Calculated properties

crystal	symmetry	case	observed	functional	remark	highest zone-center phonon frequency [cm⁻¹]
hcp Au	P63/mmc	-	-	GGA-PBEsol	without LO-TO splitting	147
Hf2V2WMo	C2/m, monoclinic	-	-	SevenNet-0 (machine-learned potential)	without LO-TO splitting	189
CrNiTe2	P-3m1, trigonal	-	-	SevenNet-l3i5 (machine-learned potential)	without LO-TO splitting	177
MgPbS2	R3m	-	-	GGA-PBE	without LO-TO splitting	316
AgCuPdIn	F-43m, cubic	-	-	GGA-PBEsol	without LO-TO splitting	177
Sn2WO5	C2/m, monoclinic	-	-	PET-MAD-S 1.6 (machine-learned potential)	without LO-TO splitting	927
α′-Ag3In	Pm-3m	-	-	PET-MAD-S 1.6 (machine-learned potential)	without LO-TO splitting	145
wurtzite InSb	-	-	InSb (F-43m): highest zone-centre phonon 179.5 cm⁻¹ (300 K, THz-TDS and far-FTIR reflectivity)	PBE+D3	without LO-TO splitting	174
rock-salt LuS	-	-	-	revTPSS	without LO-TO splitting	292
PtSSe	-	sheet, +1.6% biaxial strain in its plane	-	SevenNet-0 (machine-learned potential)	without LO-TO splitting	261
Rh2S3	R-3c, rhombohedral	P = 3 GPa	-	vdW-DF	without LO-TO splitting	408
ordered Ge0.5Si4.5C2	Cm, monoclinic	-	-	PET-MAD-S 1.6 (machine-learned potential)	without LO-TO splitting	794
HfGe2SiO8	Pm, monoclinic	-	-	MACE-MPA-0 (machine-learned potential)	without LO-TO splitting	831
TaNbO5	Pmc2_1, orthorhombic	ε_biax = +1.2% in the (010) plane	-	GGA-PBEsol	without LO-TO splitting	995
HfSnS4	Imma	-	-	MACE-MPA-0 (machine-learned potential)	without LO-TO splitting	325
InTe	-	2D slab	-	GGA-PBE	without LO-TO splitting	194
ordered HgCl0.5I0.5	I4mm, tetragonal	+1% uniaxial strain parallel to [110]	-	r2SCAN+D3(BJ)	without LO-TO splitting	248
TiF2Br2	Cmmm, orthorhombic	ε_biax = +1.6% in the (010) plane	-	PBE+D3(BJ)	without LO-TO splitting	397
MgZn5Se6	Pmm2, orthorhombic	-	-	PET-OMAD-S (machine-learned potential)	without LO-TO splitting	300
cinnabar HgTe	P3121	-	HgTe (zinc blende, F-43m): highest zone-centre phonon 116 cm⁻¹ (film, 1.5 K, resonant Raman scattering)	PW91	without LO-TO splitting	159
Tl2In2IClBr2	P4mm, tetragonal	-	-	GGA-PBE	without LO-TO splitting	107
Zn3PAs	Cmme, orthorhombic	-	-	PET-MAD-S 1.6 (machine-learned potential)	without LO-TO splitting	303
CdZnO2	P3m1	at 10 GPa	-	PET-OMat-S+D3(BJ) (machine-learned potential)	without LO-TO splitting	597
cubic SrF2	-	-	highest zone-centre phonon 383 cm⁻¹ (fluorite, 300 K)	GGA-PBEsol	without LO-TO splitting	284